Calculated properties

We ran LAK on Sr2HfZrO6 [P4/mmm] (remark: doubtful: it includes the strain energy of another functional's geometry) and found that its formation energy is -3.68 eV per atom.

When RuNiAl2 [Cmmm] (+3% uniaxial strain along [100]) is calculated with PBE+D2, the density of states within about 0.2 eV of the Fermi level is 0.253 states/eV per atom.

When fcc Sr is calculated with PBE, the volume is 54.8 Å³ per atom. Measurements on it find a volume of 56.32 Å³/atom (diffraction).

We ran PBEsol on NaLiNb2O6 [R3] and found that its formation energy is -2.60 eV per atom.

We ran PBE on Sn3GeSi2N8 [Pm] (+1% [001] uniaxial strain) and found that its lattice constant a is 8.195 Å, its lattice constant b is 3.196 Å, its lattice constant c is 8.426 Å, its density is 5.108 g/cm³, its mean distance to the nearest neighbour is 1.857 Å and its shortest distance from Ge to its first shell of neighbours is 1.835 Å.

We ran HSE06@PBE on Ga2CS [P3m1] (+3.6% biaxial strain in the (10-10) plane, other dimensions held) and found that its computed smallest direct gap is 1.707 eV.

We ran PET-OMat-S (machine-learned potential) on cubic double perovskite Sr2GaSbO6 and found that its shear modulus (Hill average) is 86.23 GPa, its Young's modulus (Hill average) is 216.2 GPa, its elastic constant C11 is 241.2 GPa, its elastic constant C12 is 99.02 GPa, its elastic constant C44 is 98.10 GPa and its Poisson's ratio (Hill average) is 0.254.

We ran PBE on MnS [P6_3/mmc] (under 20 GPa pressure) and found that its change in volume is -26.54 %.

When lithium niobite (LiNbO2) (+0.5% isotropic strain within the (0001) plane) is calculated with PBE, the lowest optical phonon at the zone centre (negative if imaginary) is 64.13 cm⁻¹, the mean electronic relative permittivity is 8.700 and the long-wavelength refractive index (mean over directions) is 2.950.

We ran PBEsol on ordered Ge0.8125Sn0.1875 [Cm] and found that its density of states within about 0.4 eV of the Fermi level is 0.091 states/eV per atom.

We ran WC on BaSb2 [P2_1/m] and found that its density of states within about 0.2 eV of the Fermi level is 0.166 states/eV per atom.

We ran HSE06 on K2NiO2 [I4/mmm] and found that its computed band gap is 3.61 eV.

We ran PET-OMat-S (machine-learned potential) on Al4Ga3Sb5As2 [R3m] and found that its volume is 28.4 Å³ per atom.

When NiFe2Co [I4/mmm] is calculated with MACE-MPA-0 (machine-learned potential), the bulk modulus is 150 GPa.

When WS3 [P4/ncc] is calculated with PBEsol, the bulk modulus is 30 GPa.

When NaCl-type CdTe is calculated with PBE, the volume is 28.7 Å³ per atom. Experiment gives CdTe (F-43m) a volume of 34.01 Å³/atom (diffraction).

When TaNbO5 [Pmn2_1] is calculated with SevenNet-0 (machine-learned potential), the volume is 14.4 Å³ per atom.

We ran rSCAN on hexagonal WO3 [P6/mmm] (at 8 GPa) (remark: doubtful: it includes the strain energy of another functional's geometry) and found that its enthalpy relative to the P4/ncc structure is 117.2 meV/atom.

We ran PBE on ordered Cd0.25Mg0.75S [P3m1] and found that its density is 2.733 g/cm³, its mean distance to the nearest neighbour is 2.476 Å, its lattice constant a is 4.076 Å, its lattice constant c is 13.24 Å and its mean distance from the Mg site to its 4 nearest neighbours is 2.475 Å.

We ran SevenNet-l3i5 (machine-learned potential) on Ta2NbN3 [P-6] (+1% biaxial strain in the (0001) plane, other dimensions held) and found that its energy relative to the unstrained cell is 4.548 meV/atom and its mean in-plane stress, positive in tension is 6.176 GPa.

When rock-salt HfC [Fm-3m] is calculated with PBE+SOC, the density of states within about 0.2 eV of the Fermi level is 0.135 states/eV per atom.

We ran LAK on rocksalt LaTe [Fm-3m] and found that its computed band gap is 0.00 eV. In the lab, it shows a band gap of 0 eV (NaCl type, a metal, no gap).

When KLaTi2O6 [Amm2] (+1% biaxial strain in the (001) plane) is calculated with PBEsol, the lowest optical phonon at the zone centre (negative if imaginary) is -54.24 cm⁻¹.

When ordered PtGe0.5Si0.5 [P4mm] is calculated with PET-OMat-S (machine-learned potential), the volume is 15.8 Å³ per atom.

We ran PBEsol on GeAs2S2Te2 [Cm] (at 6 GPa) and found that its longest distance from As to its first shell of neighbours is 2.942 Å and its change in volume is -15.52 %.

When 1T-HfS2 [P-3m1] (+1.12% shear strain between [1-100] and [11-20]) is calculated with LDA, the lowest optical phonon at the zone centre (negative if imaginary) is 153.2 cm⁻¹.

We ran LAK on AuTlSe2 [I-4m2] and found that its density of states within about 0.2 eV of the Fermi level is 0.717 states/eV per atom and its mean Fermi velocity is 3.852 10⁵ m/s.

When Cr3Ge [Pm-3n] (at the lattice parameters of Cr3Si) is calculated with MACE-MPA-0 (machine-learned potential) (remark: without LO-TO splitting), the highest zone-center phonon is 365 cm⁻¹.

When Sn2Ti2SSe7 [P3m1] is calculated with HSE06, the computed smallest direct gap is 0.790 eV.

We ran PET-OMat-S+D3(BJ) (machine-learned potential) on RbCaBr2I [Pmma] (-1.2% [001] uniaxial strain) and found that its volume is 38.8 Å³ per atom.

When a nanosheet of ZrVSe2Te2 (under an in-plane biaxial strain of +2.4%) is calculated with PBEsol, the mean distance to the nearest neighbour is 2.616 Å, the height between the outermost atoms is 3.359 Å, the shortest distance from Te to its first shell of neighbours is 2.750 Å and the longest distance from Te to its first shell of neighbours is 2.906 Å.

We ran PET-OMat-S (machine-learned potential) on Cu3Co [P4/mmm] and found that its volume is 11.6 Å³ per atom.